Calculated properties

Al1 As1 Ga2 P2 in No. 44 | HSE03 | calculated band-gap energy 1.99 eV
ordered In0.5Al0.5P in No. 156 | PBE | calculated band-gap energy 1.46 eV [lab value: In0.5Al0.5P (zincblende random alloy, F-43m): smallest direct gap 2.6 eV (film, low-temperature optical absorption)]
Sc4GeAlC2 in P-6m2, -1.5% uniaxial strain along [0001] | r2SCAN | calculated band-gap energy 0.00 eV
rhombohedral KNbO3 in R3m | B3PW91 | calculated band-gap energy 3.97 eV
Lu1 O14 Sc5 Ta2 in No. 5, +1.2% biaxial strain in the (001) plane | PBEsol | calculated band-gap energy 3.34 eV
Fe2PtNi5 in Pmm2, +3% uniaxial strain along [001] | PBEsol | calculated band-gap energy 0.00 eV
S2 Sb2 Sn1 Te2, nanosheet, -1% biaxial strain in its plane | HSE06@PBE | calculated band-gap energy 0.56 eV
Ag1 Pb3 in No. 139, +1.5% biaxial strain in the (100) plane | r2SCAN | calculated band-gap energy 0.00 eV